Computed values

Calculations on ordered GaP0.5As0.5 [P3m1] (under biaxial strain of +2.4% in the (0001) plane) with PBEsol yield a mean atomic volume of 22.2 Å³/atom.
Calculations on Ru2 Si1 [Pnma] with PBEsol yield a mean atomic volume of 12.9 Å³/atom.
With PBEsol, we obtain for ordered Mg0.75Zn0.25O [P3m1] (under biaxial strain of -3% in the (11-20) plane) a mean atomic volume of 11.6 Å³/atom.
Calculations on body-centered cubic Li (body-centred cubic before optimization) with PBEsol yield a mean atomic volume of 20.3 Å³/atom. Measurements on it find a volume of 21.61 Å³/atom (293 K, diffraction).
Calculations on As2 In3 P1 [Imm2] with PET-MAD-S 1.6 (machine-learned potential) yield a mean atomic volume of 27.5 Å³/atom.
With PET-OMat-S (machine-learned potential), we obtain for Co1 H1 Se2 [Cmcm] a mean atomic volume of 16.8 Å³/atom.
With LDA, we obtain for Ge2 Sb1 Sc1 Te5 [P3m1] (under biaxial strain of +1% in the (0001) plane) a mean atomic volume of 27.9 Å³/atom.
With PBE+U, we obtain for Fe1 Gd1 O3 [Pnma] a mean atomic volume of 11.8 Å³/atom. In experiments on it, the volume is 11.50 Å³/atom (diffraction).
Calculations on Cs2 Rb1 S8 Ta1 [I-42m] with MACE-MPA-0 (machine-learned potential) yield a mean atomic volume of 30.6 Å³/atom.
Calculations on Ni1 Ru3 [Cmc2_1] (under uniaxial strain of -3% in the [001] direction) with PET-OMat-S (machine-learned potential) yield a mean atomic volume of 12.9 Å³/atom.
Calculations on Ba2 O6 Sn1 Ti1 [P4/mmm] with AM05 yield a mean atomic volume of 13.5 Å³/atom.
Calculations on F1 Pt1 Sb1 [P3m1] (at p = 2 GPa) with optB88-vdW yield a mean atomic volume of 18.7 Å³/atom.
Calculations on As1 I1 S1 [Pnma] (under biaxial strain of -2% in the (001) plane) with r2SCAN+D3(BJ) yield a mean atomic volume of 26.7 Å³/atom.
Calculations on α-Ga2O3 [R-3c] (under biaxial strain of +1% in the (0001) plane) with GFN1-xTB (tight binding) yield a mean atomic volume of 10.6 Å³/atom. As measured, unstrained Ga2O3 (C2/m) has a volume of 10.44 Å³/atom (273 K, diffraction).
With PBE, we obtain for GaB2P3 [Cmc21] a mean atomic volume of 14.4 Å³/atom.
With PBE, we obtain for C2 Nb1 Si1 [P3m1] (under biaxial strain of -0.8% in the (0001) plane) a mean atomic volume of 12.2 Å³/atom.